First-principles data

At the DFT (PBE) level, ordered Ti2In0.5Al0.5C (space group P-6m2) shows an electronic DOS in a window of about ±0.4 eV centered on the Fermi energy of 0.389 states/eV per atom.

According to DFT (PBEsol), trigonal PtBi2 (space group P31m) has an electronic DOS in a window of about ±0.4 eV centered on the Fermi energy of 0.420 states/eV per atom.

According to DFT (PBE), BiPd (space group P63/mmc) has an electronic DOS in a window of about ±0.4 eV centered on the Fermi energy of 0.465 states/eV per atom.

At the r²SCAN+SOC level, P substituting for Se (next to 3 Ti) in a sheet of TaTi2Se6 (5.56% P) shows an electronic DOS in a window of about ±0.4 eV centered on the Fermi energy of 0.382 states/eV per atom.

At the DFT (PBE) level, PdNiSi (space group P-62m) shows an electronic DOS in a window of about ±0.4 eV centered on the Fermi energy of 0.234 states/eV per atom.

At the BLYP level, YCoGa5 (space group P4/mmm) shows an electronic DOS in a window of about ±0.4 eV centered on the Fermi energy of 0.363 states/eV per atom.

According to revPBE, ScCoSn (space group Fmmm) has an electronic DOS in a window of about ±0.4 eV centered on the Fermi energy of 0.984 states/eV per atom, a near-EF spin polarization of 9.12 % and a maximum local spin moment of 0.139 μB.

At the rev-vdW-DF2 level, cubic Laves phase LaNi2 shows an electronic DOS in a window of about ±0.4 eV centered on the Fermi energy of 0.704 states/eV per atom.

According to r2SCAN meta-GGA, TaNb2V3N6 (space group P-6m2) has an electronic DOS in a window of about ±0.4 eV centered on the Fermi energy of 0.148 states/eV per atom.

At the DFT-LDA level, Ta6SnGe (space group Pm-3) (remark: doubtful) shows an electronic DOS in a window of about ±0.4 eV centered on the Fermi energy of 0.895 states/eV per atom.

According to r2SCAN meta-GGA, ε-FeSi-type NiSi (remark: doubtful: the average over energy may be far from the value at the Fermi level itself, and can even change the other way) has an electronic DOS in a window of about ±0.4 eV centered on the Fermi energy of 0.347 states/eV per atom.

At the DFT (PBEsol) level, Pd (remark: doubtful) shows an electronic DOS in a window of about ±0.4 eV centered on the Fermi energy of 1.576 states/eV per atom.

According to r2SCAN meta-GGA, Ga substituting for Sn in SnSi3 (space group P21/m) (1 in 8) has an electronic DOS in a window of about ±0.4 eV centered on the Fermi energy of 0.121 states/eV per atom.

According to r2SCAN meta-GGA, Al3V2As3 (space group R32) has an electronic DOS in a window of about ±0.4 eV centered on the Fermi energy of 0.482 states/eV per atom, a near-EF spin polarization of 19.22 % and a maximum local spin moment of 1.868 μB.

At the WC level, C14 Laves phase TiFe2 (space group P63/mmc) (remark: doubtful) shows an electronic DOS in a window of about ±0.4 eV centered on the Fermi energy of 1.111 states/eV per atom, a near-EF spin polarization of -6.91 % and a maximum local spin moment of 1.735 μB. In experiments on it, the ordered moment is 1.4 μB (for Fe, the largest, on the 6h site, at 4 K).

At the DFT (PBEsol) level, Hf3Zr2N5 (space group R-3m) shows an electronic DOS in a window of about ±0.4 eV centered on the Fermi energy of 0.304 states/eV per atom.

At the r2SCAN meta-GGA level, HfZrTi2NbN5 (space group Imm2) shows an electronic DOS in a window of about ±0.4 eV centered on the Fermi energy of 0.402 states/eV per atom and a formation energy referenced to the Imm2 phases of HfTi3NbN5 and HfZr3NbN5 of 18.39 meV atom⁻¹.

At the DFT-LDA level, a neutral Ru-site vacancy in RuNi (space group R-3m) (32-atom cell) shows an electronic DOS in a window of about ±0.4 eV centered on the Fermi energy of 1.412 states/eV per atom.

According to DFT (PBE), a neutral Mn-site vacancy (next to 4 Mn and 4 Si) in Heusler-type Mn3Si (32-atom cell) (remark: doubtful) has an electronic DOS in a window of about ±0.4 eV centered on the Fermi energy of 0.779 states/eV per atom, a near-EF spin polarization of 83.80 %, a cell spin magnetic moment of 7.021 μB and a maximum local spin moment of 2.631 μB.

According to DFT (PBE), a neutral Ru vacancy in RuNbO4 (space group Cmmm) (24-atom cell) has an electronic DOS in a window of about ±0.4 eV centered on the Fermi energy of 0.582 states/eV per atom.

At the DFT-LDA level, C substituting for N in ZrN (space group I4/mmm) (under -0.75% of biaxial strain in the (001) plane, 25% C) shows an electronic DOS in a window of about ±0.4 eV centered on the Fermi energy of 0.278 states/eV per atom.

At the r2SCAN meta-GGA level, a neutral Ti-site vacancy in TiIrSi2 (space group Pmc2_1) (32-atom cell) shows an electronic DOS in a window of about ±0.4 eV centered on the Fermi energy of 0.497 states/eV per atom.

According to LAK, Sn substituting for Zr in Zr2VN3 (space group P-3m1) (25% Sn) (remark: doubtful) has an electronic DOS in a window of about ±0.4 eV centered on the Fermi energy of 0.372 states/eV per atom.

At the DFT-LDA level, a neutral N-site vacancy (site 3 of 3) in Ga3AlN3P (space group P3m1) (32-atom cell) shows an electronic DOS in a window of about ±0.4 eV centered on the Fermi energy of 0.119 states/eV per atom.

According to DFT (PBEsol), As substituting for Si in WGeSi (space group I4mm) (1 in 9) has an electronic DOS in a window of about ±0.4 eV centered on the Fermi energy of 0.219 states/eV per atom.

At the optB88-vdW level, Ta substituting for Nb in NbW2CN2 (space group Cm) (16.7% Ta) (remark: doubtful) shows an electronic DOS in a window of about ±0.4 eV centered on the Fermi energy of 0.288 states/eV per atom.

At the DFT (PBE) level, a neutral Al-on-Li antisite in LiRhAl2 (space group I4/mmm) (under +2% of biaxial strain in the (001) plane, 32-atom cell) shows an electronic DOS in a window of about ±0.4 eV centered on the Fermi energy of 0.357 states/eV per atom.

At the DFT (PBE) level, a neutral Si-on-C antisite (4-fold site) in TaSiC2 (space group P63mc) (32-atom cell) shows an electronic DOS in a window of about ±0.4 eV centered on the Fermi energy of 0.346 states/eV per atom.

According to DFT (PBE), a neutral N-site vacancy (site 2 of 4) in ordered W0.5Mo0.5N (space group P3m1) (32-atom cell) has an electronic DOS in a window of about ±0.4 eV centered on the Fermi energy of 0.403 states/eV per atom.

According to BLYP, a neutral Sn-site vacancy in C1b AuMnSn (24-atom cell) has an electronic DOS in a window of about ±0.4 eV centered on the Fermi energy of 0.395 states/eV per atom, a near-EF spin polarization of -6.04 %, a cell spin magnetic moment of 32.42 μB and a maximum local spin moment of 4.008 μB.

According to DFT (PBEsol), ordered Hf0.5Ti0.5VO4 (space group C222) has an electronic DOS in a window of about ±0.4 eV centered on the Fermi energy of 0.429 states/eV per atom, a near-EF spin polarization of 89.34 % and a maximum local spin moment of 0.769 μB.

At the r2SCAN meta-GGA level, a neutral Ni-site vacancy (14-fold site) in Ni6TlAlN2 (space group P4/mmm) (40-atom cell) shows an electronic DOS in a window of about ±0.4 eV centered on the Fermi energy of 0.492 states/eV per atom.